Computed values

r2SCAN gives CaCoNiGe<sub>2</sub> [I-4m2] (-1% isotropic strain within the (001) plane) a cell volume per atom of 16.1 A^3/atom.
r2SCAN predicts that MgHgO<sub>2</sub> [Pmmn] has a cell volume per atom of 12.4 A^3/atom.
rVV10 gives Zr<sub>4</sub>Se<sub>5</sub>S<sub>3</sub> [Pm] a cell volume per atom of 25.4 A^3/atom.
r2SCAN gives Dy<sub>2</sub>RePt<sub>3</sub>Si<sub>4</sub> [P-4m2] a cell volume per atom of 17.2 A^3/atom.
PET-OMAD-S+D3(BJ) (machine-learned potential) predicts that C5H5Cl3Ti [P21/m] (at 1.5 GPa) has a cell volume per atom of 11.9 A^3/atom. Experiment gives C5H5Cl3Ti (P21/m) at ambient pressure a volume of 14.71 Å³/atom (296 K, diffraction).
r2SCAN gives Y2SnTe4 [P1] (Cm order) a cell volume per atom of 35.3 A^3/atom.
r2SCAN+D3(BJ) gives C<sub>18</sub>H<sub>14</sub>O<sub>2</sub>Se<sub>2</sub> [P-1] (pressurized to 4 GPa) a cell volume per atom of 8.9 A^3/atom.
LDA gives lead disulfide [I4/mcm] a cell volume per atom of 22.6 A^3/atom.
PBEsol gives elpasolite Cs<sub>2</sub>KAlF<sub>6</sub> a cell volume per atom of 17.2 A^3/atom.
HISS predicts that In<sub>3</sub>As<sub>2</sub>Sb [Immm] has a cell volume per atom of 24.3 A^3/atom.
PBEsol predicts that Li2SrNb2O7 [I4/mmm] has a cell volume per atom of 11.7 A^3/atom. Experiment gives Li2SrNb2O7 (I4/mmm) a volume of 11.76 Å³/atom (diffraction).
r2SCAN predicts that bismuth tungsten oxide [C2/m] (-2% isotropic strain within the (100) plane) has a cell volume per atom of 13.6 A^3/atom. In experiments on unstrained Bi2WO6 (C2/m), the volume is 14.40 Å³/atom (diffraction).
HSE06 predicts that Sc4Sb2PTe [P4/mmm] has a cell volume per atom of 23.6 A^3/atom.
PET-OMat-S (machine-learned potential) gives Fe<sub>2</sub>Mn [Cmcm] a cell volume per atom of 11.2 A^3/atom.
PBEsol predicts that AlGaB<sub>4</sub> [Fddd] has a cell volume per atom of 8.9 A^3/atom.
SevenNet-0 (machine-learned potential) predicts that HfZr3VO10 [R3m] has a cell volume per atom of 10.9 A^3/atom.
r2SCAN predicts that NiMgAs [F-43m] has a cell volume per atom of 15.7 A^3/atom.
r2SCAN predicts that MoCrPt6 [P4/mmm] (+3% biaxial strain in the (100) plane) has a cell volume per atom of 15.5 A^3/atom.
HSE06+D3 gives δ-gallium monoselenide (under uniaxial strain of +2.4% in the [1-100] direction) a cell volume per atom of 25.3 A^3/atom. When unstrained GaSe (P63mc) is measured, the volume is 24.41 Å³/atom (diffraction).
TPSS predicts that L12 TiIr<sub>3</sub> [Pm-3m] has a cell volume per atom of 14.3 A^3/atom. When it is measured, the volume is 14.36 Å³/atom (diffraction).
HSE06 gives HfZr<sub>7</sub>C<sub>4</sub>N [R3m] a cell volume per atom of 15.6 A^3/atom.
MACE-MPA-0 (machine-learned potential) gives Hf4MoGa [P4/mcc] a cell volume per atom of 20.1 A^3/atom.
PET-OMat-S (machine-learned potential) predicts that Zr<sub>2</sub>MnIr<sub>2</sub>CuAl<sub>2</sub> [P-4m2] (P-4m2 ordering, 100% unlike pairs) has a cell volume per atom of 15.5 A^3/atom.
r2SCAN predicts that MnPt2Pd8 [C2/m] (spins alternating (001) planes) has a cell volume per atom of 14.9 A^3/atom.